Computed values

When YInW2N6 [#14] is calculated with DFT-r2SCAN, the volume is 14.5 Å³/atom.
We ran r2SCAN+rVV10 on ZrRu2O7 [#14] and found that its volume is 11.3 Å³/atom.
We ran r2SCAN+rVV10 on freboldite (CoSe) and found that its volume is 15.4 Å³/atom. In the lab, it shows a volume of 15.12 Å³/atom (diffraction).
We ran DFT-r2SCAN on Sc3Zr3Si2P4S24Cl [#1] and found that its volume is 24.7 Å³/atom.
We ran r2SCAN+rVV10 on ScIrS3 [#2] and found that its volume is 19.1 Å³/atom.
We ran DFT-r2SCAN on Ir4Ge3 [#62] and found that its volume is 15.7 Å³/atom.
When Hf6AlP2 [I222] is calculated with r2SCAN+rVV10, the volume is 18.2 Å³/atom.
When MnGaB [#74] is calculated with DFT-r2SCAN, the volume is 11.6 Å³/atom.
When LaTaCuSi [#141] is calculated with DFT-r2SCAN, the volume is 20.4 Å³/atom.
When Sb2B3N3TeI [#155] is calculated with r2SCAN+rVV10, the volume is 21.3 Å³/atom.
When ScZr3N5 [#12] is calculated with DFT-r2SCAN, the volume is 13.1 Å³/atom.
When Ca3HfAu4InBi3 [#215] is calculated with DFT-r2SCAN, the volume is 26.0 Å³/atom.
We ran r2SCAN+rVV10 on ThTe2 [#129] and found that its volume is 32.3 Å³/atom.
We ran DFT-r2SCAN on NiZn3 [Pm-3m] and found that its volume is 12.6 Å³/atom.
When NaAg(NO3)F [#19] is calculated with DFT-r2SCAN, the volume is 13.2 Å³/atom.
We ran DFT-r2SCAN on LaZr3N5 [#160] and found that its volume is 13.5 Å³/atom.
When Li6O2(O2) [#12] is calculated with DFT-r2SCAN, the volume is 8.3 Å³/atom.
When CoBeB [#11] is calculated with DFT-r2SCAN, the volume is 7.7 Å³/atom.
We ran r2SCAN+rVV10 on MnVSe3F [#12] and found that its volume is 18.9 Å³/atom.
When SrTiNb2N5 [#71] is calculated with DFT-r2SCAN, the volume is 13.3 Å³/atom.
We ran r2SCAN+U on CaLaMnTaO6 [#4] and found that its volume is 12.8 Å³/atom.
When Ca4NiO5 [P-3m1] is calculated with r2SCAN+U, the volume is 12.7 Å³/atom.
We ran DFT-r2SCAN on Li12AgTi5Si6O29 [Cm] and found that its volume is 10.4 Å³/atom.
When Li2(B2H7)(BH4) [#65] is calculated with DFT-r2SCAN, the volume is 9.3 Å³/atom.
When MnFeGe [#164] is calculated with DFT-r2SCAN, the volume is 13.1 Å³/atom.
When FeRhO2(SO4) [#1] is calculated with r2SCAN+U+rVV10, the volume is 10.8 Å³/atom.
We ran DFT-r2SCAN on GaAlO3 [R3m] and found that its volume is 9.5 Å³/atom.
When Fe5O8 [#96] is calculated with DFT-HSE06, the volume is 11.1 Å³/atom.
We ran DFT-r2SCAN on Y3O5 [C2] and found that its volume is 15.0 Å³/atom.
When Ca2La2O5 [#14] is calculated with DFT-r2SCAN, the volume is 16.0 Å³/atom.
We ran r2SCAN+rVV10 on Mg2Ti2Se5 [#147] and found that its volume is 20.7 Å³/atom.
When La2PNSe4 [Cmme] is calculated with r2SCAN+rVV10, the volume is 23.4 Å³/atom.